Computed values

Calculations on rhombohedral double perovskite Ba₂BiSbO₆ (+2% biaxial strain in the (0001) plane) with optB88-vdW yield a calculated band gap of 1.93 eV.

Calculations on Cs₂RbInI₄ [P2/m, #10] with hybrid DFT (HSE06) yield a calculated band gap of 3.66 eV.

Calculations on CoRh₃Si₈ [P422, #89] with hybrid DFT (HSE06) yield a calculated band gap of 0.00 eV.

With DFT (LDA), we obtain for BaSr3Mg2As4 [Cm] a calculated band gap of 1.13 eV.

Calculations on Cs2P2S5O [Imm2] with B1WC yield a calculated band gap of 3.80 eV.

With r²SCANh, we obtain for ordered Sc₀.₂Al₀.₈N [I4̄m2, #119] (-1.5% uniaxial strain along [100]) a calculated band gap of 3.73 eV. In the lab, Sc0.2Al0.8N (wurtzite, P63mc) shows a band gap of 5.4 eV (film, optical absorption).

Calculations on Zr₂N [P3̄1m, #162] (on the lattice of Zr2O) with DFT-PBEsol yield a calculated band gap of 0.00 eV.

With AM05, we obtain for Cr₂FeAl [Pmmm, #47] a calculated band gap of 0.00 eV.

Calculations on Ag₂GaO₄ [I4₁/a, #88] with hybrid DFT (HSE06) yield a calculated band gap of 0.00 eV.

With DFT (r2SCAN), we obtain for CuHg₂BS₄ [I4̄, #82] (+1.5% uniaxial strain along [100], other dimensions held) a calculated band gap of 0.34 eV.

Calculations on PtNbSe₄ [P2/m, #10] (on the lattice of ZrNbSe4) with DFT (r2SCAN) yield a calculated band gap of 0.00 eV.

With EV93, we obtain for Mn₃Ge [I4/mmm, #139] (remark: not the ground state) a calculated band gap of 0.00 eV. As measured, Mn3Ge (phase not stated) has a band gap of 0 eV (a metal, no gap).

Calculations on zinc-blende Si₀.₅Ge₀.₅ [F4̄3m, #216] (+1.2% shear strain between [001] and [110]) with hybrid DFT (HSE06) yield a calculated band gap of 1.11 eV. Measurements on Si0.5Ge0.5 (alloy, amorphous) find an optical gap of 1.45 eV (film, hydrogenated a-Si,Ge:H, about 50 at.% Ge, glow discharge, Tauc plot).

Calculations on InAlO3 [Cmc21] with DFT (LDA) yield a calculated band gap of 2.37 eV.

Calculations on Na2CdPbO4 [I-42m] with DFT (LDA) yield a calculated band gap of 0.79 eV.

With DFT-PBEsol, we obtain for Mg₄BiSbAs₂O₁₂ [Amm2, #38] a calculated band gap of 3.21 eV.

Calculations on SrCa₂O₃ [P3̄m1, #164] (at 3 GPa) with hybrid DFT (HSE06) yield a calculated band gap of 4.94 eV.

Calculations on Co₂PtNiAlSi [I2₁2₁2₁, #24] (-1% biaxial strain in the (100) plane) with hybrid DFT (HSE06) yield a calculated band gap of 0.00 eV.

Calculations on MgHg₆Te₇ [R3m, #160] (+1.6% uniaxial strain along [0001], other dimensions held) with r²SCAN-L yield a calculated band gap of 0.00 eV.

Calculations on Hf₅NbPd₂ [I4/mmm, #139] with HSE12 (remark: doubtful: it relaxed to a cell whose proportions differ from the given one's by over 8%) yield a calculated band gap of 0.00 eV.

With GLLB-SC, we obtain for Cs₂AgYCl₆ [Fm3̄m, #225] a calculated band gap of 6.48 eV.

With hybrid DFT (HSE06), we obtain for Nb₃AsP₂ [P6̄m2, #187] a calculated band gap of 0.00 eV.

Calculations on Ba₂MgS₂I₂ [I4/mmm, #139] with hybrid DFT (HSE06) yield a calculated band gap of 3.22 eV.

With LDA (VWN), we obtain for EuAgTeF [P4/nmm, #129] a calculated band gap of 0.00 eV.